First-principles data

1. ScTaAl2 (space group P4/mmm): DFT-r2SCAN atomic volume 17.7 Å3/atom
2. O12P4RbTb (space group P21/c, No. 14): DFT-r2SCAN atomic volume 13.4 Å3/atom; vs experiment: volume = 13.44 Å³/atom (298 K, diffraction)
3. LiN2Pu (space group I41/amd, No. 141): DFT-r2SCAN atomic volume 12.9 Å3/atom
4. Mg2ZrRh2 (space group Cmmm): DFT-r2SCAN atomic volume 18.6 Å3/atom
5. C12H12O2S (space group P1, No. 1): r2SCAN+rVV10 atomic volume 9.6 Å3/atom
6. Co3NTa3 (space group Fd-3m, No. 227): DFT-r2SCAN atomic volume 12.7 Å3/atom
7. Nb2Zn2Al (space group Cmmm): DFT-r2SCAN atomic volume 15.8 Å3/atom
8. EuHg2In (space group Fm-3m, No. 225): DFT-r2SCAN atomic volume 25.2 Å3/atom
9. Lu6UO12 (space group R-3): DFT-r2SCAN atomic volume 13.3 Å3/atom
10. Tl3Al2F9 (space group R-3c): DFT-r2SCAN atomic volume 15.4 Å3/atom
11. Al2CuMn (space group P4/mmm, No. 123): DFT-r2SCAN atomic volume 13.3 Å3/atom
12. F5ORb3Ru (space group I4mm, No. 107): DFT-r2SCAN atomic volume 19.1 Å3/atom